First-principles data

At the vdW-DF-cx level, a C_N center (site 3 of 5) in Al2GaB2N5 (space group R3m, #160) (20% C substitution) (remark: doubtful) shows a total magnetization of the cell of 0.210 μB and a largest single-site spin moment (m_max) of 0.163 μB.
According to MACE-MPA-0 (machine-learned potential), a (001)-oriented surface of Pd3Ti2 (space group Cmcm, #63) (4.6 Å slab) has a specific surface energy of 1.4 J m-2.
According to DFT (PBE), Ga2CaSb2 (space group R-3m, #166) has a formation energy per atom of -0.4 eV per atom.
According to EAM (force field), a (100)-oriented surface of η2-CuAl (5.9 Å slab) has a specific surface energy of 1.5 J m-2.
In experiments on BaFCl (P4/nmm), the C11 is 71.9 GPa (sound velocities), the C12 is 28.2 GPa (sound velocities), the C13 is 31.9 GPa (sound velocities) and the C33 is 65.6 GPa (sound velocities). At the PET-MAD-S 1.6 (machine-learned potential) level, zhangpeishanite (BaFCl) shows a shear modulus (VRH average) of 19.81 GPa, an E_Hill of 51.81 GPa, an elastic stiffness coefficient c11 of 76.56 GPa, an elastic stiffness coefficient c12 of 23.13 GPa, an elastic stiffness coefficient c13 of 36.32 GPa and an elastic stiffness coefficient c33 of 59.48 GPa.
According to r2SCAN meta-GGA, a (001)-oriented surface of cotunnite HfO2 (space group Pnma, #62) (9.8 Å slab) has an ionization potential (IP) of 7.9 eV.
At the DFT (PBEsol) level, a V_S^0 center (site 4 of 4) in Cu3CdS4 (space group P3m1, #156) (32-site supercell) shows a D(E) averaged from about 0.4 eV below to about 0.4 eV above EF of 0.562 states/eV per atom.
According to DFT (PBEsol), Fe5ZnO8 (space group F-43m) (remark: not the ground state) has a D(E) averaged from about 0.4 eV below to about 0.4 eV above EF of 0.751 states/eV per atom, a spin polarization ratio near the Fermi energy of -94.46 % and a largest single-site spin moment (m_max) of 3.365 μB.
At the r2SCAN+D3(BJ)-ATM level, a (001)-oriented surface of Cs2O (space group Pnnm, #58) (10.5 Å slab) shows an ionization potential (IP) of 1.6 eV.
At the DFT (PBE) level, TaNb2C3 (space group I4/mmm) shows a formation energy per atom of -0.6 eV per atom.
According to DFT (PBEsol), a Ga_P^0 center (site 1 of 2) in ordered GaP0.5As0.5 (space group R3m, #160) (32-site supercell) has an average outward displacement of the defect's nearest neighbors of 0.066 angstrom and a greatest distance moved by any host atom of 0.076 angstrom.
According to DFT (PBE), a (11-20) surface slab of ordered Hf0.5Zr0.5 (approximately 10 Å thick, with Ga on the outermost Hf sites) has a D(E) averaged from about 0.2 eV below to about 0.2 eV above EF of 1.272 states/eV per atom.
At the DFT (PBEsol) level, Mo2GeSi3 (space group Amm2) shows a formation energy per atom of -0.5 eV per atom.
At the DFT (PBE) level, CrMoN2 (space group Pmm2) (remark: doubtful) shows a D(E) averaged from about 0.4 eV below to about 0.4 eV above EF of 0.668 states/eV per atom.
According to DFT (PBE), a (100)-oriented surface of CdTi (space group P4/nmm, #129) (10.0 Å slab) has a D(E) averaged from about 0.2 eV below to about 0.2 eV above EF of 1.020 states/eV per atom.
At the DFT (PBEsol) level, a V_O^0 center (site 1 of 3) in ordered Mg0.4Zn0.6O (space group Imm2, #44) (30-site supercell) shows an average outward displacement of the defect's nearest neighbors of -0.096 angstrom and a greatest distance moved by any host atom of 0.250 angstrom.
According to DFT-LDA, Si substituting for P (site 2 of 2) in Lu4P2S3 (space group P-6m2) (1 in 6) has a calculated energy gap between occupied and unoccupied states of 0.000 eV.
According to DFT (PBE), a V_Si^0 center (site 4 of 8) in SnGe3Si8 (space group P1, #1) (24-atom simulation cell, with respect to the elemental phases) has an energy of formation of 2.5 eV.
According to PBE+D3(BJ), an ultrathin sheet of 2H β-GaSe (3 layers thick) has a CBM effective mass of 0.13 m_e.
According to r2SCAN meta-GGA, a He_i^0 center in Nb3S4 (space group P6_3/m, #176) (28-atom supercell, S-rich conditions) has an energy of formation of 0.0 eV.
At the r2SCAN meta-GGA level, a (100)-oriented surface of ordered AlSe0.5S0.5 (space group Pmn2_1, #31) (7.5 Å slab) shows an E_vac − E_CBM of 4.4 eV.
At the DFT-LDA level, a P_Ge center (next to 1 Ge and 3 Sn) in SnSi2Ge3 (space group P3m1, #156) (1 of 12 replaced) (remark: doubtful) shows a D(E) averaged from about 0.4 eV below to about 0.4 eV above EF of 0.156 states/eV per atom.
At the DFT (PBEsol) level, a (11-20)-oriented surface of GaAgNBr (space group R3m, #160) (6.7 Å slab) shows an E_vac − E_CBM of 4.9 eV.
According to rev-vdW-DF2, NiCoI4 (space group C2/m, #12) has a lattice parameter a of 13.00 angstrom, a cell parameter along the b axis of 3.877 angstrom, a c-axis lattice parameter of 6.695 angstrom, a crystallographic density Dx of 6.251 g cm⁻³, a ⟨dNN⟩ of 2.660 angstrom and a β (conventional cell) of 100.1 deg.